DFT results

[r2SCAN] Au in Im-3m: average volume per atom = 18 Å³/atom; vs expt.: Au (Fm-3m): volume = 16.96 Å³/atom (diffraction)
[LDA] La2ScAlO6 in P4/mmm: average volume per atom = 12 Å³/atom
[PBEsol] CuAu-ordered Al₀.₅In₀.₅As in P4̄m2, no. 115, uniaxially strained by -0.8% along [110]: average volume per atom = 25 Å³/atom
[PBE+D3(BJ)] ZnSe in P6₄22, no. 181: average volume per atom = 21 Å³/atom; vs expt.: ZnSe (F-43m): volume = 22.76 Å³/atom (diffraction)